Calculated properties

Calculations on MnSc2S2Se2 [P1] with r2SCAN meta-GGA yield a formation enthalpy of -1.57 eV/atom.
Calculations on BaMnSO [P2₁/m] (+1% biaxial strain in the (010) plane) with HSE06 hybrid DFT yield a total magnetic moment per atom of 0.00 μB/atom.
With r2SCAN meta-GGA, we obtain for Mn3Al [Fm-3m] (remark: not the ground state; doubtful) a theoretical density of 6.053 g/cm^3, an average nearest-neighbour interatomic distance of 2.576 Å, a lattice parameter along the a axis of 5.948 Å and a mean distance d_avg of the 8 nearest atoms from the Mn site of 2.576 Å. As measured, Mn3Al (Fm-3m) has a = 5.79 Å (film, 50 nm, X-ray diffraction).
With HSE06 hybrid DFT, we obtain for BaVAsO₆ [P312] a theoretical energy band gap of 2.93 eV.
With r2SCAN meta-GGA, we obtain for the calcium gallium arsenide Ca₃Ga₂As₄ [C2/c] an atomic volume of 24.3 Å3/atom.
Calculations on CsBa₂O₆At [R3̄] with DFT (PBEsol) yield an electron band mass of 0.69 mₑ.
With SevenNet-0 (machine-learned potential), we obtain for NbNi₂Mg intermetallic [P4/mmm] (remark: without LO-TO splitting) a maximum zone-center phonon frequency (no LO-TO splitting) of 309 cm⁻¹.
Calculations on LiLa₂CuO₂Se₂ [P4̄m2] (on the lattice of LiLa2CuO2S2) with DD-PBE0 yield a theoretical minimum direct band gap of 3.163 eV.